We ran DFT-PBE on La2CoMnO6 [C2/m] and found that its largest atomic moment is 2.55 μB, its magnetisation is 0.59 T, its size of the spin polarisation at Fermi level is 100 % and its lead of parallel spins over the best other order is 3 meV per magnetic atom. When La2CoMnO6 (P21/c) is measured, the saturation moment per atom is 0.568 μB (powder, 5 K, vibrating-sample magnetometry at 5 T).